C5 Hf1 Nb1 Ta2 Zr1 in Imm2, orthorhombic, (001) biaxial strain, ε = -1.5%
functional: r2SCAN
atomic volume: 11.5 A^3/atom

Y2AuMg in Fm-3m, -2% biaxial strain in the (111) plane
functional: PET-OMat-S (machine-learned potential)
atomic volume: 24.3 A^3/atom

La4 Se3 Sn1 in I4/mmm, tetragonal, -2.25% [110] uniaxial strain
functional: r2SCAN
atomic volume: 30.1 A^3/atom

Al2 Ga3 In1 Mn6 in Cm, monoclinic
functional: SevenNet-l3i5 (machine-learned potential)
atomic volume: 14.0 A^3/atom

C1 Ge3 Si3 Sn1 in P3m1, trigonal
functional: PET-OMAD-S (machine-learned potential)
atomic volume: 19.8 A^3/atom

Cl6 K1 Ni1 Y1 in P312, trigonal
functional: PBEsol
atomic volume: 27.8 A^3/atom

Heusler MnCo2Si in Fm-3m
functional: PET-OMat-S (machine-learned potential)
atomic volume: 11.2 A^3/atom
experimental value: volume 11.09 Å³/atom (diffraction)

Nb2Mn in P-3m1
functional: PBEsol
atomic volume: 15.0 A^3/atom

Al3 Cu2 Ir1 in P-3m1, trigonal
functional: MACE-MPA-0 (machine-learned potential)
atomic volume: 13.4 A^3/atom

Pb2SiGe2 in Cm, +1% uniaxial strain along [100]
functional: PET-MAD-S 1.6 (machine-learned potential)
atomic volume: 29.0 A^3/atom

Au1 Ga4 Pt3 Sr2 in P-4m2, tetragonal, (001) biaxial strain, ε = +2%
functional: PBEsol
atomic volume: 20.2 A^3/atom

Nb1 S1 Se2 Sn2 Te3 in Cm, monoclinic
functional: r2SCAN+D3(BJ)
atomic volume: 28.9 A^3/atom

Br1 Cl1 Hg4 P2 in I-4, tetragonal
functional: PBEsol
atomic volume: 29.0 A^3/atom

Cd3 V1 in Pm-3m, cubic, -1.5% [110] uniaxial strain
functional: PBEsol
remark: not the ground state; doubtful: the cells may be in different spin or electronic states, so their differences needn't come from the stated change
atomic volume: 18.0 A^3/atom

Al4 As6 B1 In1 in Cm, monoclinic
functional: PET-MAD-S 1.6 (machine-learned potential)
atomic volume: 22.2 A^3/atom

Co4 In2 Ni1 Ru1 in R-3m, rhombohedral
functional: r2SCAN
atomic volume: 13.4 A^3/atom

Ir3 Mg2 Ta1 in P4/mmm, tetragonal, at 5 gigapascals
functional: PBEsol
atomic volume: 14.8 A^3/atom

cassiterite (SnO₂), (100) biaxial strain, ε = -3%
functional: PBEsol
atomic volume: 11.9 A^3/atom
experimental value: unstrained SnO2 (P42/mnm): volume 11.92 Å³/atom (diffraction)

CsYCdSe3 in Cmcm
functional: PBEsol
atomic volume: 30.6 A^3/atom
experimental value: volume 30.91 Å³/atom (153 K, diffraction)

Cu3 Pt1 in Pmm2, orthorhombic
functional: MEAM (force field)
remark: doubtful: it relaxed to a cell whose proportions differ from the given one's by over 8%
atomic volume: 12.8 A^3/atom

Cu3 Mo1 Ni3 Ru1 in Amm2, orthorhombic
functional: r2SCAN
atomic volume: 12.1 A^3/atom

IrCu3 in C2/m
functional: r2SCAN
atomic volume: 12.4 A^3/atom

C5 Fe1 O5 in C2/c, monoclinic, at 3 gigapascals
functional: r2SCAN+rVV10
atomic volume: 12.7 A^3/atom
experimental value: C5 Fe1 O5 (C2/c) at ambient pressure: volume 16.01 Å³/atom (diffraction)

Ag1 As1 Li2 S3 Se1 in Cm, monoclinic, (100) biaxial strain, ε = -1.2%
functional: r2SCAN
atomic volume: 21.2 A^3/atom